Computed values

We ran mBJ on MnTiO₃-II (+1.5% isotropic strain within the (0001) plane) and found that its maximum spin magnetic moment on a single atom is 4.465 μB. Experiment gives unstrained MnTiO3 (R3c) an ordered moment of 3.9 μB (for Mn, 2 K, neutron diffraction).
We ran PBE on LaYBr₃Cl₃ (P6̄, #174) (ε_biax = +2.25% in the (0001) plane, all other strains zero) and found that its ⟨dNN⟩ is 2.942 Å, its minimum first-shell distance around La is 3.048 Å and its first-shell La bond distance (max.) is 3.205 Å.
We ran PBE on LuGa₃O₆ (Cm, #8) (+1.2% isotropic strain within the (010) plane) and found that its CBM effective mass is 0.26 m_0.
When Ge₂STe (R3m, #160) (+0.5% isotropic strain within the (101̄0) plane) is calculated with PBEsol, the cell parameter along the c axis is 19.80 Å, the calculated density is 5.613 g cm⁻³, the ⟨dNN⟩ is 2.683 Å, the minimum first-shell distance around Ge is 2.572 Å, the first-shell Ge bond distance (max.) is 2.888 Å and the out-of-plane strain normal to (101̄0) is -0.346 %.
When LiAsF₆ (R3̄, #148) (+1% isotropic strain within the (101̄0) plane) is calculated with CHGNet 0.3.0+D3(BJ) (machine-learned potential), the energy relative to the unstrained structure is 0.368 meV atom⁻¹ and the average in-plane stress (tensile positive) is 0.522 GPa.
We ran LAK on TiNbO₄ (I4̄m2, #119) (remark: doubtful: it includes the strain energy of another functional's geometry) and found that its formation energy from the elements is -3.0 eV/atom.
We ran GLLB-SC on Zn₄S₃Se (P3m1, #156) (+0.5% isotropic strain within the (0001) plane) and found that its computed E_gap is 2.9 eV.
When SrCaRu₂O₆ (I4̄2m, #121) (-1.6% isotropic strain within the (001) plane) is calculated with r²SCAN (remark: doubtful: the average over energy may be far from the value at the Fermi level itself, and can even change the other way), the D(E) averaged from about 0.2 eV below to about 0.2 eV above EF is 0.260 states/eV per atom.
When Al₃PAs₂ (Imm2, #44) is calculated with GFN1-xTB (tight binding), the VRH shear modulus G is 31.82 GPa, the Young's modulus (Voigt–Reuss–Hill average) is 82.63 GPa, the ν_VRH is 0.298, the Vickers hardness HV from an empirical formula is 4.805 GPa, the longitudinal acoustic velocity (polycrystalline average) is 5.734 km/s and the transverse sound velocity vt of the polycrystalline aggregate is 3.074 km/s.
We ran Stillinger-Weber (force field) on Cd₂STe (P4̄m2, #115) and found that its lowest optical-branch frequency at the BZ center (negative for an imaginary mode) is 101.2 1/cm.
When Ba3HfSn2O9 (P4/mmm) is calculated with MACE-MPA-0 (machine-learned potential), the formation energy from the elements is -2.7 eV/atom.
We ran rVV10 on lonsdaleite (C) (P63/mmc) and found that its mean atomic volume is 6 A^3/atom. Measurements on it find a volume of 5.56 Å³/atom (diffraction).
We ran HSE06@PBE on CdZnS₂ (R3m, #160) (uniaxial ε_[0001] = -2.4%, ε⊥ = 0) and found that its computed minimum direct band gap is 2.425 eV.
We ran PBE on merenskyite (PdTe₂) (+1% isotropic strain within the (0001) plane) and found that its mean atomic volume is 25 A^3/atom. Experiment gives unstrained PdTe2 (P-3m1) a volume of 23.90 Å³/atom (113 K, diffraction).
We ran AM05 on a sheet of VSe2 and found that its computed E_gap is 0.0 eV.
We ran PBE on GeSiCSn (P3m1, #156) (-2.4% axial strain in the [112̄0] direction) and found that its mean transverse strain ε_trans is 0.483 %.
We ran HSE06 on Be₃CoO₄ (I4̄2m, #121) and found that its magnetization M is 0.4 μB per atom.
We ran MACE-MPA-0 (machine-learned potential) on CsPbSnI₅ (Fmmm, #69) (remark: without LO-TO splitting) and found that its top zone-centre optical mode is 132 1/cm.
When L11 NiCu is calculated with vdW-DF-cx (remark: doubtful), the D(E) averaged from about 0.2 eV below to about 0.2 eV above EF is 0.846 states/eV per atom.
We ran PBE+U on Eu₂NdPd₂ (R3̄, #148) and found that its unit-cell edge length a is 9.172 Å and its cell parameter along the c axis is 17.92 Å.
When Ti₂Co₂GeSi (Pmn2₁, #31) is calculated with SevenNet-0 (machine-learned potential), the bulk modulus B is 175 GPa.
We ran PBEsol on CaNi₄O₈ (R3̄m, #166) and found that its maximum spin magnetic moment on a single atom is 1.173 μB.
We ran PBE on Y₂RhZn (P4/mmm, #123) and found that its lowest optical-branch frequency at the BZ center (negative for an imaginary mode) is 91.04 1/cm.
We ran PBE on a 2D sheet of SnO₂ (uniaxial strain εyy = +2%, y in-plane and ⊥ shortest lattice vector) and found that its energy relative to the unstrained structure is 4.101 meV atom⁻¹ and its in-plane uniaxial stress (+ tensile, − compressive) is 2.304 N/m.
We ran SevenNet-0 (machine-learned potential) on K2NiF4-type Sr₂CrO₄ and found that its mean atomic volume is 13 A^3/atom. In experiments on Sr2CrO4 (Pna21), the volume is 14.80 Å³/atom (diffraction).
When Nb₆AsP₅ (Cm, #8) (+2% axial strain in the [001] direction) is calculated with PBE, the unit-cell edge length a is 11.92 Å, the b lattice parameter is 3.347 Å, the cell parameter along the c axis is 10.28 Å, the calculated density is 6.659 g cm⁻³, the ⟨dNN⟩ is 2.548 Å and the minimum first-shell distance around As is 2.602 Å.
We ran PBE+D3(BJ) on Ti₂N₂ClBr (Pmm2, #25) (ε_biax = +1.5% in the (001) plane, all other strains zero) and found that its lowest optical-branch frequency at the BZ center (negative for an imaginary mode) is 77.17 1/cm.
When Ni4Hg3Sn3 (P2/m) (-0.75% biaxial strain in the (001) plane) is calculated with PET-OMat-S (machine-learned potential), the energy relative to the unstrained structure is 0.867 meV atom⁻¹ and the average in-plane stress (tensile positive) is -1.012 GPa.
We ran r²SCAN on Cd₃BiPAs₂ (P6̄m2, #187) (keeping the Mg₃BiPAs₂ lattice) and found that its ⟨dNN⟩ is 2.609 Å and its avg. 1NN shell distance (Cd site) is 2.671 Å.
When GeSiO₄ (P2₁/c, #14) (-1% axial strain in the [001] direction) is calculated with HSE06@PBE, the computed minimum direct band gap is 4.608 eV.
We ran PBE on a 2D sheet of Bi₃SbSe₆ (uniaxial strain εyy = -1%, y in-plane and ⊥ shortest lattice vector) and found that its electron affinity χ is 4.7 eV.
When α-cristobalite SiO₂ (P4₃2₁2, #96) (under 7.5 GPa) is calculated with non-SCC DFTB (tight binding), the mean atomic volume is 10 A^3/atom. Experiment gives SiO2 (P41212) at ambient pressure a volume of 14.27 Å³/atom (diffraction).